As measured, Cu2ZnSnS4 (I-4) has a formation enthalpy of -467.6 kJ/mol. DFT-r2SCAN predicts that wurtz-kesterite CZTS has a formation energy of -0.57 eV per atom. r2SCAN+rVV10 gives the (120) surface of Rb3SbSe4 (space group Pnma) (remark: perhaps lowered by a distortion) a surface energy of 0.32 J/m². DFT-r2SCAN gives La<sub>2</sub>Pt<sub>4</sub>Al<sub>3</sub> (space group Cmce) a computed band gap of 0.00 eV. DFT-r2SCAN gives DyPdZn (space group P-62m) a plasma energy in r2SCAN of 3.87 eV, a resistivity at 300 K of a square wire 8 nm wide in r2SCAN of 43.1 μΩ cm, a phonon-limited resistivity at 77 K by Ziman's formula in r2SCAN of 11.36 μΩ cm, a Drude lifetime of the electrons at 300 K in r2SCAN of 6.1 fs, a rise of the phonon-limited resistivity with temperature at 300 K in r2SCAN of 0.344 % per K and a ratio of the highest to the lowest resistivity by direction in r2SCAN of 1.86. DFT-r2SCAN predicts that LaMoO4 (space group I41/a) has a shear modulus of 28 GPa and a Young's modulus of 78 GPa. DFT-r2SCAN predicts that Y<sub>5</sub>Pd<sub>2</sub> (space group C2/c) (remark: the magnetic order is undecided) has a largest atomic moment of 0.03 μB, a magnetisation of 0.02 T, a size of the spin polarisation at Fermi level of 13 % and a lead of parallel spins over the best other order of 3 meV per magnetic atom. Boltzmann equation in r2SCAN+rVV10 gives Al2TeSe2 (space group I41md) a share of the lattice thermal conductivity that is tunnelling between modes at 300 K by the Boltzmann equation in r2SCAN of 2.07 %, a ratio of the best direction's lattice thermal conductivity to the worst's at 300 K by the Boltzmann equation in r2SCAN of 1.09, a lattice thermal conductivity in its worst direction at 300 K by the Boltzmann equation in r2SCAN of 3.51 W/(m K), a mean width of the phonons, as a share of their frequency, at 300 K by the Boltzmann equation in r2SCAN of 1.08 % and a mean lattice thermal conductivity in r2SCAN with dispersion forces at 300 K of 3.61 W/(m K). r2SCAN+rVV10 predicts that Y<sub>3</sub>Ni<sub>2</sub>Zn<sub>9</sub> (space group Immm) has a volume of 16.5 Å³ per atom.